Calculated properties

Tl2MnSnCl6 (R-3); HSE06 (remark: not the ground state); calculated widest gap near the Fermi level 3.074 eV; calculated gap between filled and empty levels 3.074 eV; largest spin moment on one atom 4.548 μB
LiTl2SbCl6 (C2/m); r2SCAN; calculated widest gap near the Fermi level 3.324 eV; calculated gap between filled and empty levels 3.324 eV
TiMnO4 (Cccm, no. 66), neutral vacancy on the Mn sublattice (V_Mn), 36 atoms/cell; HISS (remark: doubtful); calculated widest gap near the Fermi level 1.828 eV; calculated gap between filled and empty levels 1.741 eV; largest spin moment on one atom 2.754 μB
LaScBi2O6 (R3), Si substituting for Bi (site 2 of 2), 1 in 6; N12-SX (remark: doubtful: the cells may differ in a second way, such as a distortion that only some of them made, so their differences needn't come from the stated change); calculated widest gap near the Fermi level 1.698 eV; calculated gap between filled and empty levels 0.000 eV
Hf4ZrS8Te2, Cl-for-S substitution (Cl_S) (site 2 of 4) in a sheet, on 1 of 24 sublattice sites; HSE06; calculated widest gap near the Fermi level 0.642 eV; calculated gap between filled and empty levels 0.000 eV
Ca2Nb2O7 (C2/m, no. 12), Na-for-Ca substitution (Na_Ca), on 1 of 6 sublattice sites; PBEsol; calculated widest gap near the Fermi level 4.007 eV; calculated gap between filled and empty levels 0.000 eV [measured: undoped Ca2Nb2O7 (phase not stated): band gap = 4.3 eV (powder)]
VNCl4 (P-1, no. 2), Si-for-N substitution (Si_N), on 1 of 6 sublattice sites; r²SCAN+D3(BJ); calculated widest gap near the Fermi level 0.507 eV; calculated gap between filled and empty levels 0.507 eV
Ge2As2Te5 (P-3m1, no. 164), Cd-for-Ge substitution (Cd_Ge), 25% Cd doping; r²SCAN0; calculated widest gap near the Fermi level 1.161 eV; calculated gap between filled and empty levels 1.161 eV
rhombohedral Bi2Se3 (R-3m, no. 166); HSE06; calculated widest gap near the Fermi level 0.803 eV; calculated gap between filled and empty levels 0.803 eV [measured: band gap = 0.35 eV (rhombohedral alpha)]
rutile SnO2; HSE06; calculated widest gap near the Fermi level 2.927 eV; calculated gap between filled and empty levels 2.927 eV [measured: band gap = 3.47 eV (298 K)]
chalcopyrite AgAlS2 (I-42d); N12-SX; calculated widest gap near the Fermi level 3.294 eV; calculated gap between filled and empty levels 3.294 eV [measured: band gap = 3.13 eV (chalcopyrite)]
ZnN2F2 (C2/m, no. 12), Ga-for-Zn substitution (Ga_Zn), on 1 of 7 sublattice sites; vdW-DF-cx; calculated widest gap near the Fermi level 4.499 eV; calculated gap between filled and empty levels 0.000 eV
SbTeBr (C2/m, no. 12), neutral Te-on-Br antisite defect (Te_Br), 36 atoms/cell; HSE06+D3(BJ); calculated widest gap near the Fermi level 1.178 eV; calculated gap between filled and empty levels 0.000 eV
MgCu2P2O8 (P1); HSE06 (remark: doubtful); calculated widest gap near the Fermi level 3.667 eV
fergusonite-type YVO4, Pb-for-vanadium substitution (Pb_V), on 1 of 4 sublattice sites; HSE06; calculated widest gap near the Fermi level 3.429 eV; calculated gap between filled and empty levels 0.000 eV; net spin moment of the cell 1 μB; largest spin moment on one atom 0.269 μB [measured: YVO4 (I41/amd): optical gap = 3.78 eV (at an unstated temperature, by optical absorption, on a single crystal)]
PNO (I212121), Sb substituting for P, 1 in 12; PBE0 (remark: doubtful: the cell isn't fully relaxed); calculated widest gap near the Fermi level 5.419 eV; calculated gap between filled and empty levels 5.419 eV
Zn8S3Se3Te2 (P3m1), Bi substituting for Te (site 1 of 2), 1 in 6; HSE06; calculated widest gap near the Fermi level 0.309 eV; calculated gap between filled and empty levels 0.000 eV
CsGdZnTe3 (Cmcm); r2SCAN; calculated widest gap near the Fermi level 1.599 eV; calculated gap between filled and empty levels 1.599 eV [measured: band gap = 2.12 eV (orthorhombic, approximate)]
InSiTe3 (P-31m, no. 162), Cd-for-In substitution (Cd_In), on 1 of 6 sublattice sites; HSE06+D3(BJ); calculated widest gap near the Fermi level 0.852 eV; calculated gap between filled and empty levels 0.000 eV
Ba3W2O9 (R-3c, no. 167), Sc-for-Ba substitution (Sc_Ba), on 1 of 6 sublattice sites; HSE06; calculated widest gap near the Fermi level 3.992 eV; calculated gap between filled and empty levels 0.882 eV; net spin moment of the cell 1 μB; largest spin moment on one atom 0.206 μB
M-type LuTaO4 (C2/c, no. 15); DD-r²SCANH; calculated widest gap near the Fermi level 6.650 eV; calculated gap between filled and empty levels 6.650 eV
KBa2TlI6 (R3, no. 146); HSE06; calculated widest gap near the Fermi level 4.753 eV; calculated gap between filled and empty levels 4.753 eV
InAl7P4As4 (Pm, no. 6), Ge-for-P substitution (Ge_P) (site 2 of 4), on 1 of 16 sublattice sites; HSE06; calculated widest gap near the Fermi level 2.095 eV; calculated gap between filled and empty levels 0.000 eV
W2Se3Te (P1, no. 1); HSE06+D3(BJ); calculated widest gap near the Fermi level 1.120 eV; calculated gap between filled and empty levels 1.120 eV
Fr2TaSCl5 (I4mm, no. 107), Br-for-Cl substitution (Br_Cl) (site 1 of 2), on 1 of 20 sublattice sites; B3LYP; calculated widest gap near the Fermi level 3.771 eV; calculated gap between filled and empty levels 3.771 eV
α-cristobalite SiO2 (P41212), Ir substituting for Si, 1 in 8; HLE17 (remark: doubtful); calculated widest gap near the Fermi level 2.262 eV [measured: undoped SiO2 (phase not stated): band gap = 9.0 eV (300 K)]
Ag3TeSe3Br (R3m, no. 160), As-for-Se substitution (As_Se), on 1 of 12 sublattice sites; DD-r²SCANH (remark: doubtful); calculated widest gap near the Fermi level 1.286 eV
RbMnI3 (P63/mmc, no. 194), Co-for-Mn substitution (Co_Mn), on 1 of 6 sublattice sites; PBE0 (remark: doubtful); calculated widest gap near the Fermi level 3.618 eV
wolframite-type GaTaO4 (P2/c), Na substituting for Ga, 1 in 4; r2SCAN; calculated widest gap near the Fermi level 3.719 eV; calculated gap between filled and empty levels 0.000 eV [measured: undoped GaTaO4 (P2/c): band gap = 4.61 eV (powder, diffuse reflectance)]
ScTaO4 (P21, no. 4), N-for-O substitution (N_O) (site 4 of 4), 6.25% N doping; PBEsol; calculated widest gap near the Fermi level 2.266 eV; calculated gap between filled and empty levels 0.655 eV
LiN3 (R-3m), C substituting for N (1-fold site), 1 in 24; PBEsol; calculated widest gap near the Fermi level 2.678 eV; calculated gap between filled and empty levels 0.000 eV
Ga14PbAl10N25 (P1, no. 1); HSE06; calculated widest gap near the Fermi level 2.157 eV; calculated gap between filled and empty levels 0.682 eV; largest spin moment on one atom 0.193 μB